LiRuGe (space group R-3m); r2SCAN (remark: the magnetic order is undecided); largest atomic moment 0.20 μB; magnetisation 0.00 T; size of the spin polarisation at Fermi level 0.0 %; lead of parallel spins over the best other order -1.7 meV per magnetic atom
NpPd2Si2 (space group I4/mmm); r2SCAN; largest atomic moment 3.72 μB; magnetisation 0.00 T; size of the spin polarisation at Fermi level 0.0 %; lead of parallel spins over the best other order -28 meV per magnetic atom
BrGd₃O₄ (space group P4/mmm); r2SCAN (remark: the magnetic order is undecided); largest atomic moment 6.89 μB; magnetisation 0.57 T; lead of parallel spins over the best other order -4 meV per magnetic atom
C₈Cs₅ (space group R3̄m); r2SCAN+rVV10; largest atomic moment 0.09 μB; magnetisation 0.01 T; size of the spin polarisation at Fermi level 12 %
ThScGe (space group I4/mmm); r2SCAN (remark: the magnetic order is undecided); largest atomic moment 0.31 μB; magnetisation 0.10 T; size of the spin polarisation at Fermi level 25 %; lead of parallel spins over the best other order 1.7 meV per magnetic atom
Hf₂Sb (space group I4/mmm); r2SCAN+rVV10; largest atomic moment 0.13 μB; magnetisation 0.07 T; size of the spin polarisation at Fermi level 18 %; lead of parallel spins over the best other order 4 meV per magnetic atom
LaO₄U (space group R3̄m); r2SCAN; largest atomic moment 0.85 μB; magnetisation 0.00 T; lead of parallel spins over the best other order -2 meV per magnetic atom
CrGe₃La (space group P6₃/mmc); r2SCAN; largest atomic moment 2.79 μB; magnetisation 0.00 T; size of the spin polarisation at Fermi level 0.0 %; lead of parallel spins over the best other order -58 meV per magnetic atom [experimental value: ordered moment 1.25 μB (hexagonal BaNiO3-type, for Cr), saturation moment per atom 0.24 μB (hexagonal, magnetization)]
F₃Pt₈Sc₆ (space group Pm3̄m); r2SCAN+rVV10; largest atomic moment 0.07 μB; magnetisation 0.02 T; size of the spin polarisation at Fermi level 68 %; lead of parallel spins over the best other order 1 meV per magnetic atom
B1 chromium nitride; r2SCAN; largest atomic moment 2.33 μB; magnetisation 0.00 T; lead of parallel spins over the best other order -249 meV per magnetic atom [experimental value: ordered moment 2.4 μB (for Cr, in the orthorhombic phase below the Néel point, by neutron diffraction)]
CaNi₂ (space group P6₃/mmc); r2SCAN; largest atomic moment 0.24 μB; magnetisation 0.07 T; size of the spin polarisation at Fermi level 27 %; lead of parallel spins over the best other order 1 meV per magnetic atom
C₅Ta₄V (space group I4/m); r2SCAN; largest atomic moment 1.14 μB; magnetisation 0.00 T; size of the spin polarisation at Fermi level 0.0 %
Ni₆PRu₂Th₂ (space group Amm2); r2SCAN (remark: the magnetic order is undecided); largest atomic moment 0.23 μB; magnetisation 0.05 T; size of the spin polarisation at Fermi level 16 %; lead of parallel spins over the best other order 1 meV per magnetic atom
V3W2Si3 (space group P3); r2SCAN; largest atomic moment 0.88 μB; magnetisation 0.00 T; size of the spin polarisation at Fermi level 0.0 %; lead of parallel spins over the best other order -6 meV per magnetic atom
NpO3 (space group R-3c); r2SCAN; largest atomic moment 1.07 μB; magnetisation 0.00 T; lead of parallel spins over the best other order -33 meV per magnetic atom
LTO lanthanum cuprate; r2SCAN; largest atomic moment 0.50 μB; magnetisation 0.00 T; lead of parallel spins over the best other order -99 meV per magnetic atom [experimental value: ordered moment 0.6 μB (for Cu, neutron diffraction)]
F₆NiPt (space group R3̄); r2SCAN; largest atomic moment 1.70 μB; magnetisation 0.25 T; lead of parallel spins over the best other order 2 meV per magnetic atom [experimental value: saturation moment per atom 0.136 μB (LiSbF6 type, 4.2 K, magnetization vs 1/H)]
CoNiSc (space group Imma); r2SCAN; largest atomic moment 1.44 μB; magnetisation 0.31 T; size of the spin polarisation at Fermi level 44 %; lead of parallel spins over the best other order 16 meV per magnetic atom
BaSbSc (space group I4/mmm); r2SCAN+rVV10; largest atomic moment 0.48 μB; magnetisation 0.11 T; size of the spin polarisation at Fermi level 67 %; lead of parallel spins over the best other order 9 meV per magnetic atom
Ge₄La₃Rh₄ (space group I4/mmm); r2SCAN; largest atomic moment 0.18 μB; magnetisation 0.05 T; size of the spin polarisation at Fermi level 40 %; lead of parallel spins over the best other order 13.4 meV per magnetic atom
Lu₈Na₇PdS₁₆ (space group Cm); r2SCAN; largest atomic moment 0.56 μB; magnetisation 0.00 T; lead of parallel spins over the best other order -1 meV per magnetic atom
Cr₂Fe₃GaGe (space group Cmmm); r2SCAN; largest atomic moment 2.82 μB; magnetisation 0.35 T; size of the spin polarisation at Fermi level 25 %; lead of parallel spins over the best other order -81.6 meV per magnetic atom
Gd3Lu2Pt2Pb (space group I-42m); r2SCAN (remark: the magnetic order is undecided); largest atomic moment 7.20 μB; magnetisation 1.30 T; size of the spin polarisation at Fermi level 1 %; lead of parallel spins over the best other order 0.0 meV per magnetic atom
Ag₂CrO₂ (space group P3̄m1); r2SCAN; largest atomic moment 2.30 μB; magnetisation 0.49 T; size of the spin polarisation at Fermi level 84 %; lead of parallel spins over the best other order 5 meV per magnetic atom
B₂DyNi₂ (space group I4/mmm); r2SCAN (remark: 4f moments left out; the magnetic order is undecided); largest atomic moment 0.26 μB; magnetisation 0.13 T; size of the spin polarisation at Fermi level 14 %; lead of parallel spins over the best other order 1 meV per magnetic atom
Pa₃U (space group Pm3̄m); PBE; largest atomic moment 1.53 μB; magnetisation 0.00 T; size of the spin polarisation at Fermi level 0.0 %; lead of parallel spins over the best other order -34 meV per magnetic atom
EuNbF6 (space group P-1); r2SCAN (remark: the magnetic order is undecided); largest atomic moment 6.72 μB; magnetisation 0.89 T; lead of parallel spins over the best other order 4 meV per magnetic atom
Al₄LaSr (space group Pmma); r2SCAN; largest atomic moment 0.21 μB; magnetisation 0.07 T; size of the spin polarisation at Fermi level 5 %
HgFe12O13Cl12 (space group P-1); r2SCAN+U+rVV10 (remark: the magnetic order is undecided); largest atomic moment 3.93 μB; magnetisation 0.16 T; lead of parallel spins over the best other order -96 meV per magnetic atom
Re₂Si₂V (space group I4/mmm); r2SCAN; largest atomic moment 1.00 μB; magnetisation 0.17 T; size of the spin polarisation at Fermi level 72 %; lead of parallel spins over the best other order 9 meV per magnetic atom
Co₂Ge₂La (space group I4/mmm); r2SCAN; largest atomic moment 1.15 μB; magnetisation 0.00 T; size of the spin polarisation at Fermi level 0.0 %; lead of parallel spins over the best other order -26 meV per magnetic atom
Co₄N₁₂P₆S (space group I4̄3m); r2SCAN; largest atomic moment 2.39 μB; magnetisation 0.00 T; lead of parallel spins over the best other order -28 meV per magnetic atom